First-principles data

Q: What does r2SCAN+rVV10 give for substitutional I on the S site (IS) (next to 2 Pd and 1 S) in PtPdS4 (No. 14) (6.25% I)?
A: The lattice constant a is 8.195 Å, the lattice constant b is 5.446 Å, the lattice constant c is 5.564 Å, the mean distance from the doped site to its 3 nearest neighbours is 2.704 Å and the change in volume per atom is 5.643 %.

Experimentally, BaH2I2O7 (C2/c) has b = 7.981 Å (single crystal, 295 K, single-crystal X-ray diffraction, on the paper's own axes).
Q: What does GGA-PBEsol give for BaH2I2O7 (No. 15)?
A: The lattice constant a is 13.14 Å, the lattice constant b is 7.951 Å, the lattice constant c is 8.931 Å and the β of the conventional cell is 131.5 °.